Simulation summary

- SnPtS2Se2 in P2/m: PBE+D3(BJ) volume per atom 21.5 Å³/atom
- ZnCdSn$_2$O$_6$ in R3: GGA-PBEsol m$_e$* 0.18 m_0
- WMn$_2$Sn in Fm-3m: GGA-PBE (remark: doubtful) density of electronic states g(E) within roughly 0.2 eV on either side of the Fermi level 0.325 states/eV per atom
- SnGeSb$_4$Se$_8$, nanosheet: PBE+D3(BJ) (remark: doubtful) conduction band minimum below the vacuum level 5.37 eV
- CdZnO$_2$ in P3m1, Ag$_\text{Cd}$ center (site 2 of 2), 1 in every 8 substituted: GGA-PBEsol total spin moment per cell 1.062 μB, maximum site-projected spin moment 0.298 μB
- B2 NiAl in Pm-3m, Sn$_\text{Al}$ center, 1 in every 16 substituted: GGA-PBEsol lattice parameter a 2.880 angstrom, average distance from the dopant site to its 8 nearest neighbors 2.557 angstrom, relative variation of the volume per atom 1.909 %
- TiSi in Cmmm, Ge$_\text{Si}$ center, 25% Ge doping, +1.2% biaxial strain in the (100) plane: r²SCAN density of electronic states g(E) within roughly 0.4 eV on either side of the Fermi level 0.548 states/eV per atom
- PbSiCSn in Cm: r²SCAN crystal density 6.802 g cm⁻³, average nearest-neighbor distance 2.263 angstrom, lattice parameter a 17.27 angstrom, unit-cell parameter b 3.371 angstrom, c-axis lattice parameter 9.526 angstrom, lattice parameter β (conventional cell) 104.8 °
- CaIn$_2$P$_2$ in P6$_3$/mmc: SevenNet-0+D3(BJ) (machine-learned potential) volume per atom 24.4 Å³/atom [observed: volume = 24.39 Å³/atom (90 K, diffraction)]
- corundum-type Ti$_2$O$_3$: GGA-PBE (remark: doubtful) density of electronic states g(E) within roughly 0.2 eV on either side of the Fermi level 0.421 states/eV per atom
- Ti$_2$IrCo$_2$Al in Amm2: PET-OMat-S (machine-learned potential) bulk modulus 175 GPa
- HAlO2 in Pa-3, F substituting for O, 1 in 16: r²SCAN lattice parameter a 4.868 angstrom, mean dopant–nearest-neighbour distance 1.532 angstrom, relative variation of the volume per atom 7.132 %
- ZrTiO$_4$(001) in P2$_1$, 10.3 Å thick film: GGA-PBE average nearest-neighbor distance 1.971 angstrom, film thickness measured between the outermost atomic centers 9.415 angstrom, shortest interatomic distance d$_{min}$ 1.868 angstrom
- Ru$_3$Pt(100) in Imm2, 8.1 Å thick film: MACE-MPA-0 (machine-learned potential) surface energy 2.78 J/m^2
- In2CTe in R3m, (11-20) surface, 6.0 Å film: GGA-PBE VBM depth below vacuum 4.64 eV
- FeAsS in P2$_1$/c: PET-OMat-S (machine-learned potential) volume per atom 14.5 Å³/atom [observed: volume = 14.62 Å³/atom (diffraction)]
- Rh$_2$CoNiAl$_4$ in P4/mmm: PET-OMat-S (machine-learned potential) ΔE$_f$ -0.82 eV atom⁻¹
- InGaN$_2$(010) in Cm, 6.7 Å thick film: PET-OMAD-S (machine-learned potential) surface energy 1.48 J/m^2
- Ga$_2$Al$_3$As$_5$(100) in Imm2, 8.1 Å thick film: GGA-PBE (remark: doubtful: the k-points may have missed a band edge, or a crossing of bands) conduction band minimum below the vacuum level 4.03 eV
- BeSnAs$_2$(11-20) in R3m, 7.9 Å thick film: PET-MAD-S 1.6 (machine-learned potential) surface energy 0.73 J/m^2
- SnSiGe$_2$(100) in Pmn2$_1$, H-passivated thin film, t = 10.3 Å: GGA-PBE VBM depth below vacuum 4.49 eV
- Hf$_7$ZrCN$_7$ in P1, Vac$_\text{N}^{×}$ center (site 6 of 7), pure-element reservoirs, 32-atom supercell: PET-OMat-S (machine-learned potential) ΔE$_f$ 3.30 eV
- Cd$_2$Zn$_3$S$_4$Se(11-20) in R3m, 4.0 Å thick film: GGA-PBEsol conduction band minimum below the vacuum level 3.67 eV
- TiW$_2$ in P-3m1: GGA-PBEsol volume per atom 15.6 Å³/atom
- TaSiC$_2$ in P6$_3$mc: MACE-MPA-0 (machine-learned potential) bulk modulus 163 GPa
- MoWS$_4$ in Cm, nanosheet, 3L: PBE+D3(BJ) directional harmonic mean hole mass ⟨1/m$_h$*⟩⁻¹ 0.731 m_0
- CuAlSi$_2$N$_4$ in I-4: GGA-PBE lattice parameter a 4.373 angstrom, c-axis lattice parameter 8.384 angstrom
- CoC$_2$N$_2$S$_2$ in C2/m: HSEsol maximum site-projected spin moment 0.892 μB [observed: ordered moment = 3.018 μB (for Co, 1.5 K, powder neutron diffraction)]
- pyrite-type MgTe$_2$(111), 12.3 Å thick film: HSE calculated electronic band gap 1.38 eV
- BN, O$_\text{N}$ center in a sheet, 1 in every 16 substituted: GGA-PBEsol total spin moment per cell 1 μB, maximum site-projected spin moment 0.035 μB
- Sn$_2$GeSeTe$_2$(11-20) in P3m1, 4.3 Å thick film: PET-OMAD-S (machine-learned potential) surface energy 0.25 J/m^2
- In$_4$Ga$_2$P$_3$SbAs$_2$ in Cm: GGA-PBEsol volume per atom 25.8 Å³/atom